| Compound | Symmetry | Case | experiment | Method | Remark | Result |
|---|---|---|---|---|---|---|
| VZn3Ga3 | R-3m | neutral vanadium interstitial, vs. pure elements, 28 atoms/cell | - | PBEsol | - | formation enthalpy 0.2 eV |
| VAu3 | Pm-3m | - | - | PBEsol | - | magnetic moment per atom 0.8 μB/atom |
| ScRhGa5 | P4/mmm | neutral gallium vacancy (12-fold site), 28-atom supercell | - | r2SCAN | - | average DOS within approximately ±0.4 eV of the Fermi level 0.312 states/eV per atom |
| V2Pd3 (0 0 1) surface | Cmcm | film thickness 4.3 Å | - | PBEsol | - | surface formation energy 1.9 J m-2 |
| magnesium orthovanadate (Mg3V2O8) | Cmce | chromium atom occupying a magnesium lattice site (site 1 of 2), 1-in-6 replacement | undoped Mg3V2O8 (Cmce): optical gap = 3.85 eV (fundamental absorption boundary, optical absorption) | DD-RSH-CAM | - | calculated largest spacing between adjacent energy levels near the Fermi level 3.090 eV; calculated energy of the lowest unoccupied state relative to the highest occupied state 0.111 eV; total magnetic moment per cell 4 μB |
| MgBeSi2P4 | I-4 | gallium atom occupying a silicon lattice site (site 1 of 2), 1-in-10 replacement | - | HLE16 | doubtful: the cells may be in different spin or electronic states, so their differences needn't come from the stated change | calculated largest spacing between adjacent energy levels near the Fermi level 2.261 eV |
| Sn6As2PSe6 | C2/m | - | - | rev-vdW-DF2 | - | heat of formation -0.2 eV/atom |
| Ba3ZnNi2O6 | C2 | - | - | PET-OMat-S+D3(BJ) (machine-learned potential) | - | volume per atom 17 Å³/atom |
| ordered Hg0.5Zn0.5Se0.5Te0.5 | Pmn21 | - | - | optPBE-vdW | - | average DOS within approximately ±0.2 eV of the Fermi level 0.021 states/eV per atom |
| CdHg2STe2 (1 0 0) surface | Imm2 | film thickness 4.5 Å | - | HSE06 | - | ionization potential 5.5 eV |
| Sr3ScTi2O9 | P-3m1 | neutral strontium vacancy (site 2 of 2), 30-atom supercell | - | r2SCAN | - | average outward displacement of the defect's nearest neighbors 0.047 angstrom; maximum change in position of a host atom 0.131 angstrom |
| LiCu3TiTe4 | P-43m | neutral tellurium vacancy, 36-atom supercell | undoped LiCu3TiTe4 (P-43m): band gap = 1.34 eV (powder, diffuse reflectance) | HSE12s | - | calculated largest spacing between adjacent energy levels near the Fermi level 1.518 eV; calculated energy of the lowest unoccupied state relative to the highest occupied state 1.518 eV |
| TaRh3 (0001) surface | P63/mmc | film thickness 19.9 Å | - | r²SCAN+D3(BJ) | - | electron work function 5.0 eV |
| manganese tungstate (MnWO4) | P-1 | - | MnWO4 (wolframite, monoclinic P2/c): ordered moment = 4.5 μB (for Mn, 9 K, neutron diffraction) | PBEsol | - | average DOS within approximately ±0.4 eV of the Fermi level 0.302 states/eV per atom; spin polarization near the Fermi level 0.03 %; maximum site-projected spin moment 3.804 μB |
| Hf3Zr2S2Se8 | Cm | sheet, 1 layer | - | HSEsol+SOC | - | calculated minimum vertical band gap 1.207 eV |
| MgLu2TiO6 (0 1 0) surface | P21/c | film thickness 8.3 Å | - | PBEsol | - | surface formation energy 1.4 J m-2 |